First-principles data

monoclinic ordered Sn0.375Ge0.625Se0.875Te0.125 (Pm, monoclinic) was studied in rev-vdW-DF2, where its volume equals 25.6 Å3/atom. orthorhombic Cd3F2Br2Cl2 (Fmmm, orthorhombic) was studied in PET-OMAD-S+D3(BJ) (machine-learned potential), where its volume equals 27.4 Å3/atom. A freestanding sheet of ordered GaSe0.5S0.5 (+2% uniaxial strain along the shortest lattice vector) was studied in HSE06 (remark: doubtful), where its valence band maximum below the vacuum level equals 6.42 eV. Pr3Fe3Zn8Ga (Pm-3m) was studied in PBE, where its enthalpy of formation equals -0.12 eV atom⁻¹. tetragonal K2SbNbO6 (P4/mmm, tetragonal) (ε_biax = -2.4% in the (001) plane, all other strains zero) was studied in WC, where its computed electronic band gap equals 0.81 eV. monoclinic Sn2SO5 (C2/m, monoclinic) was studied in MACE-MPA-0 (machine-learned potential), where its enthalpy of formation equals -1.51 eV atom⁻¹. Within MACE-MPA-0 (machine-learned potential), tetragonal LaSi6 (P4/nbm, tetragonal) is found to have a G_Hill of 26.40 GPa, a Young's modulus (Voigt–Reuss–Hill average) of 72.71 GPa, a second-order elastic constant C11 of 139.8 GPa, a second-order elastic constant C12 of 80.83 GPa, a second-order elastic constant C13 of 74.11 GPa and a second-order elastic constant C33 of 148.5 GPa. Li2TaNbO6 (R3) (+1.2% biaxial strain in the (0001) plane) was studied in HSE06, where its computed electronic band gap equals 4.98 eV. Within PBE, zinc-blende BP (F-43m) is found to have a volume of 11.7 Å3/atom. When it is measured, the volume is 11.77 Å³/atom (diffraction). Within PBE, Cu3Zn2 (R-3m) is found to have a density of electronic states g(E) within roughly 0.2 eV on either side of the Fermi level of 0.263 states/eV per atom. trigonal In2AlP3 (P3m1, trigonal) was studied in GFN1-xTB (tight binding), where its volume equals 24.6 Å3/atom. Within PBEsol, Na2Mn3TaO8 (R-3m) (remark: not the ground state) is found to have a magnetic moment of 0.86 μB/atom. monoclinic Ba2LaNbO6 (C2/m, monoclinic) was studied in PBE, where its volume equals 16.5 Å3/atom. In the lab, it shows a volume of 15.61 Å³/atom (300 K, diffraction). Within MACE-MPA-0 (machine-learned potential), KTaO3 (R-3) is found to have a volume of 15.8 Å3/atom. When KTaO3 (Pm-3m) is measured, the volume is 12.69 Å³/atom (298 K, diffraction). GaCu2InO4 (P2/m) was studied in PBE (remark: without LO-TO splitting), where its highest optical phonon frequency at Γ equals 648 1/cm. Within AM05, hexagonal Co7Ge4 (P-6m2, hexagonal) is found to have a computed electronic band gap of 0.00 eV. Co4HfZrSi4 (C2/m) (-0.75% uniaxial strain along [001]) was studied in PET-OMat-S (machine-learned potential), where its volume equals 13.4 Å3/atom. Within GFN1-xTB (tight binding), β-Si3N4 (P63/m) (+2.4% uniaxial strain along [0001]) is found to have an elastic strain energy of 6.345 meV/atom and a uniaxial stress σ (positive in tension) of 7.406 GPa. Within r2SCAN, monoclinic NaHSeO4 (P2_1/c, monoclinic) is found to have a volume of 12.8 Å3/atom. In the lab, it shows a volume of 13.01 Å³/atom (diffraction). tetragonal TaRuCu2 (P4/mmm, tetragonal) was studied in PET-OMat-S (machine-learned potential), where its lowest zone-centre optic mode frequency (negative when imaginary) equals 127.9 1/cm. Within LAK, tetragonal SrAg2Si2 (I4/mmm, tetragonal) (at a pressure of 4 GPa) is found to have a density of electronic states g(E) within roughly 0.2 eV on either side of the Fermi level of 0.276 states/eV per atom. trigonal ordered BiTe0.5Se0.5 (P3m1, trigonal) was studied in GFN1-xTB (tight binding), where its lowest zone-centre optic mode frequency (negative when imaginary) equals 11.82 1/cm. Within PBE, Ga7AlP6Sb2 (Pm) (remark: doubtful: it includes the strain energy of another functional's geometry) is found to have an enthalpy of formation of -0.29 eV atom⁻¹. tetragonal TiMo5 (P4/mmm, tetragonal) (uniaxially strained by -2% along [100]) was studied in CHGNet 0.3.0 (machine-learned potential), where its elastic strain energy equals 2.962 meV/atom and its uniaxial stress σ (positive in tension) equals -2.923 GPa. Within PBEsol, rhombohedral Co2Ni2Ag (R-3m, rhombohedral) is found to have an enthalpy of formation of 0.23 eV atom⁻¹. tetragonal NaSnClBr2 (P4/mmm, tetragonal) was studied in PBE, where its average electron effective mass equals 0.11 m₀. cubic Zn3Bi2 (Pn-3m, cubic) was studied in PBEsol, where its volume equals 26.9 Å3/atom. Within HSE06@PBE, orthorhombic Ga2O3 (Pbcn, orthorhombic) ((001) in-plane biaxial strain of -1.2%) is found to have a computed minimum direct band gap of 4.419 eV. As measured, unstrained Ga2O3 (β, monoclinic, C2/m) has a smallest direct gap of 4.76 eV. monoclinic ordered AgSbS1.5Te1.5 (Cm, monoclinic) was studied in PBE, where its computed electronic band gap equals 0.00 eV. monoclinic NbV3Se8 (C2/m, monoclinic) was studied in r2SCAN, where its volume equals 20.4 Å3/atom. monoclinic ordered Zr0.4Ti0.6N (C2/m, monoclinic) (uniaxially strained by +2.4% along [001]) was studied in PBE, where its lattice parameter along the a axis equals 10.35 Å, its lattice constant b equals 3.096 Å, its lattice parameter c equals 7.813 Å, its mass per unit volume equals 6.076 g/cm³, its avg. NN distance rNN equals 2.134 Å and its shortest center-to-vertex distance in the Zr coordination polyhedron equals 2.205 Å. Within PBE, HfZrO4 (P21/c) is found to have a computed minimum direct band gap of 3.744 eV.